Computed values

HgBe2S2Te (space group P3m1, #156) | PBEsol | density of states within about 0.4 eV of the Fermi level 0.254 states/eV per atom
ordered Mg0.25Hg0.5Zn0.25Te (space group I-4, #82), in the unit cell of CdHg2ZnTe4 | sX-LDA | calculated band gap 1.10 eV
anticotunnite Li2O, -3% (100) biaxial strain | HSE06 | longest distance from Li to its first shell of neighbours 2.087 Å | strain normal to the (100) plane 1.130 %
HfWO5 (space group Pm), -1% biaxial strain in the (001) plane | PBEsol (remark: doubtful) | mean electron effective mass 0.99 m_e
K2VBr6 (space group Fm-3m, #225), ferromagnetic (111) planes stacked antiferromagnetically | r2SCAN (remark: doubtful: it includes the strain energy of another functional's geometry) | energy relative to the ferromagnetic start -35.46 meV per V atom
C8H6S2 (space group P21/c, #14) | SOGGA11 (remark: doubtful: it includes the strain energy of another functional's geometry) | formation energy 0.10 eV/atom
C8H18N2Te4 (space group C2/m) | rVV10 (remark: without LO-TO splitting) | highest zone-center phonon frequency 3014 cm-1
ordered Mg0.5Hg0.5S0.75Te0.25 (space group R3m, #160) | TASK | calculated band gap 0.65 eV
NbVBr6 (space group Fm-3m, #225), at 2 GPa | r2SCAN | calculated band gap 0.00 eV
Ge6SnSe8 (space group R-3, #148), sheared by +3.6% between the [1-100] and [0001] axes | B3PW91 | calculated band gap 1.24 eV
Sr3MgFe2O9 (space group P-3m1, #164) | LAK | hole mass (harmonic mean over directions) 1.249 m_e | largest spin moment on one atom 2.611 μB
CrAg4 (space group P-1, #2) | BEEF-vdW | net magnetic moment 0.00 μB/atom
TaW3S7Te (space group P3m1, #156), uniaxial [11-20] strain of +3%, laterally clamped | rev-vdW-DF2 | density of states within about 0.4 eV of the Fermi level 0.212 states/eV per atom | energy relative to the unstrained cell 10.43 meV/atom | uniaxial stress, positive in tension 5.736 GPa
WTa2VC3 (space group R3m, #160) | PET-OMat-S (machine-learned potential) | bulk modulus 276 GPa
Ta2VO6 (space group P42/mnm) | PBEsol (remark: not the ground state) | net magnetic moment 0.33 μB/atom
Ta2WVS8 (space group P3m1, #156) | r2SCAN+rVV10 | formation energy -1.14 eV/atom
BaGdS2 (space group R-3m, #166), -2.4% (0001) biaxial strain | PBEsol | density of states within about 0.2 eV of the Fermi level 0.659 states/eV per atom | mean Fermi velocity 3.405 10⁵ m/s | spin polarisation near the Fermi level -51.61 % | largest spin moment on one atom 6.725 μB | energy relative to the unstrained cell 9.215 meV/atom | mean in-plane stress, positive in tension -2.466 GPa
CsGeF3 (space group R3c, #161) | LDA | calculated smallest direct gap 4.124 eV
Sc3HfZn4 (space group P4/mmm) | PBEsol | bulk modulus 93 GPa
C40 TaSi2 | PBEsol | bulk modulus 197 GPa; vs observed: bulk modulus 192.5 GPa (295 K, resonant ultrasound spectroscopy)
ordered Cd0.8Hg0.2O (space group I4/m, #87) | MS-PBEl | reflectance at 589 nm 24.78 % | refractive index at 589 nm 2.835 | extinction coefficient at 589 nm 0.607 | refractive index at 193 nm 1.970 | extinction coefficient at 193 nm 1.053
KCd2Ge2As3 (space group R-3m, #166) | MACE-MPA-0 (machine-learned potential) | lowest optical phonon at the zone centre (negative if imaginary) 20.92 cm⁻¹
CaTi2O4 (space group Cmcm, #63) | r2SCAN | lattice constant a 3.081 Å | lattice constant b 9.725 Å | lattice constant c 10.05 Å | density 4.406 g/cm³ | mean distance to the nearest neighbour 2.048 Å | shortest distance from Ti to its first shell of neighbours 1.966 Å; vs observed: a = 3.136, b = 9.727, c = 9.976 Å (diffraction, on the paper's own axes)
PbSbF5 (space group Cc, #9) | r2SCAN+rVV10 | hole mass (harmonic mean over directions) 3.699 m_e